| Compound | Space group | System | Method | Remark | net spin moment [Bohr magnetons per atom] | expt. |
|---|---|---|---|---|---|---|
| CrSb | No. 63 | - | DFT-PBEsol | - | 1.30 | - |
| L12 FePd$_3$ | - | - | DFT (LDA) | - | 1.07 | saturation moment per atom = 1.09 μB (Cu3Au type, 0 K, ordered state) |
| Mo$_2$S$_8$VW | No. 187 | cell parameters taken from TaWMo$_2$S$_8$ | DFT (LDA) | - | 0.03 | - |
| MnNiO$_6$Y$_2$ | No. 187 | - | DFT (LDA) | - | 0.37 | MnNiO6Y2 (P21/c): saturation moment per atom = 0.497 μB (polycrystal, 5 K, magnetization up to 5 T) |
| AgAuCr | No. 63 | - | DFT-PBE | - | 0.00 | - |
| Co$_2$O$_7$Re$_2$ | No. 166 | - | DFT-r2SCAN | - | 0.09 | - |
| O$_4$TaV | No. 119 | biaxial ε$_∥$ = -1%, (110) plane | DFT-PBE | - | 0.32 | - |
| CrO$_6$SSr$_2$ | No. 87 | - | PBE+U | - | 0.40 | - |
| MgVPI | P4/mmm | - | DFT-PBE | - | 0.00 | - |
| Na2Cr2Al2O7 | Cc | - | PBE+U | - | 0.46 | - |
| CoPd | P4/mmm | +2% biaxial strain in the (001) plane | DFT-r2SCAN | - | 1.22 | unstrained CoPd (Fm-3m): saturation moment per atom = 1.16 μB (extrapolated to 0 K and infinite field, magnetic induction) |
| B2 CoFe | Pm-3m | - | DFT-PBEsol | - | 2.24 | saturation moment per atom = 2.4 μB (nearly complete atomic order) |
| AlCoCuIr | No. 216 | - | DFT-PBE | - | 0.28 | - |
| B$_2$Eu$_3$Se$_6$ | No. 15 | - | PBE+U | - | 1.91 | - |
| rhombohedral AlBi₂FeO₆ | R3 | - | rSCAN | - | 0.50 | - |
| Mn$_3$Ni$_4$O$_{12}$Pb | No. 204 | - | PBE+U | - | 0.76 | - |
| CsMn$_2$P$_2$ | No. 139 | - | DFT-PBEsol | - | 0.70 | - |
| ZrTi3Co4 | P4/mmm | - | DFT-PBE | - | 0.44 | - |
| RuFeGa2 | P4/mmm | at 6 GPa | DFT-r2SCAN | doubtful | 0.53 | - |
| CoNiO$_4$Si | No. 14 | - | DFT-r2SCAN | - | 0.00 | - |
| Co | Fm-3m | - | DFT-PBE | - | 1.63 | saturation moment per atom = 1.753 μB (fcc, 0 K) |
| La$_2$NiO$_6$Si | No. 123 | - | HSEsol | not the ground state | 0.20 | - |
| RuNbO4 | Cmmm | +0.75% shear strain between [001] and [010] | AM05 | - | 0.14 | - |
| FeCo2Ni | P2/m | on the lattice of FeCo2Pd | DFT-PBE | - | 1.68 | - |